First-principles data

crystal & space group & case & method & remark & result & lab value \\
\hline
HfNF & F$\bar{4}$3m & - & r2SCAN+D3(BJ)-ATM & - & calculated smallest direct gap 4.685 eV & - \\
Pb3TiZr2O9 & Cmmm & - & r2SCAN+rVV10 & doubtful & mean electron mass 0.72 m_e & - \\
Nb$_3$Ru$_6$Co$_2$Ni & Pmm2 & - & PBEsol & - & density of states within about 0.4 eV of the Fermi level 1.020 states/eV per atom & - \\
Ba$_3$Ti$_2$NbO$_9$ & Cmmm & - & MACE-MPA-0 (machine-learned potential) & - & energy of formation -3.1 eV/atom & - \\
HfZrNbN3 & Imm2 & +1% uniaxial strain along [100] & PBEsol & - & volume 11 Å³/atom & - \\
Rb2CsScF6 & I4/m & +2.4% biaxial strain in the (110) plane, other dimensions held & HSE06 & - & calculated band gap 7.9 eV & - \\
BaFe$_2$SnO$_6$ & R32 & - & PBEsol & - & net moment 0.6 μB/atom & - \\
In$_3$GaSbAs$_3$ & R3m & - & BLYP & - & volume 32 Å³/atom & - \\
KNaSeO$_4$ & P$\bar{3}$m1 & - & PBEsol & - & energy of formation -1.4 eV/atom & - \\
HfTi$_3$O$_8$ & C2/m & +2% equibiaxial strain in (100), other strain components zero & PBE & - & hole mass (harmonic mean over directions) 2.567 m_e & - \\
MnS & I-4m2 & +2% biaxial strain in the (001) plane & PBEsol & - & calculated band gap 0.8 eV & - \\
Al$_3$AsSb$_2$ & Imm2 & (001)-plane biaxial strain: -2% & PBE & - & lowest optical phonon at the zone centre (negative if imaginary) 62.88 cm⁻¹ & - \\
tetragonal Pt$_2$Si & - & - & LDA & - & volume 15 Å³/atom & volume 15.49 Å³/atom (diffraction) \\
Sn$_3$SiO$_8$ & R$\bar{3}$ & uniaxial strain ε = +2% along [11$\bar{2}$0] & r2SCAN & - & calculated smallest direct gap 1.967 eV & - \\
BN & - & 2D form, +2.4% uniaxial strain along the shortest lattice vector & PET-MAD-S 1.6 (machine-learned potential) & without LO-TO splitting & top optical phonon 1208 cm-1 & - \\
Ti4GeCSn2 & Pm & - & PET-OMat-S (machine-learned potential) & - & volume 19 Å³/atom & - \\
B1 LiH & - & uniaxial strain ε = -2% along [111] & LDA & - & lowest optical phonon at the zone centre (negative if imaginary) 667.4 cm⁻¹; mean electronic relative permittivity 5.055 & unstrained LiH (NaCl type, Fm-3m): electronic permittivity 3.6 (infrared reflectivity oscillator fit) \\
In$_5$AlP$_4$As$_2$ & Cm & - & PBE & - & mean electron mass 0.05 m_e & - \\
Al2AsSb & R3m & +2.25% shear strain between [1-100] and [0001] & PBE & - & energy relative to the unstrained cell 1.224 meV/atom; shear stress 0.646 GPa & - \\
NiRu2Co & P-6m2 & on the lattice of MoRu2Co & PBEsol & - & Drude plasma energy (along c) 3.888 eV; resistivity times mean free path, ρλ (mean over directions) 6.725 10⁻¹⁶ Ω m²; resistivity times mean free path, ρλ (in the basal plane) 5.542 10⁻¹⁶ Ω m²; resistivity times mean free path, ρλ (along c) 11.74 10⁻¹⁶ Ω m² & - \\
1T-TiSe$_2$ & - & under 1.5 GPa & LDA & - & density of states within about 0.2 eV of the Fermi level 0.319 states/eV per atom; mean Fermi velocity 4.692 10⁵ m/s & - \\
TaCrN$_2$ & P4/mmm & (001)-plane biaxial strain: +3% & SevenNet-l3i5 (machine-learned potential) & - & energy relative to the unstrained cell 23.57 meV/atom; mean in-plane stress, positive in tension 11.96 GPa & - \\
CoRuGeSi & P2$_1$ & - & PET-OMat-S (machine-learned potential) & - & shear modulus (Hill average) 76.28 GPa; Young's modulus (Hill average) 199.5 GPa & - \\
rock-salt TiN & Fm$\bar{3}$m & - & SevenNet-l3i5 (machine-learned potential) & without LO-TO splitting & top optical phonon 486 cm-1 & - \\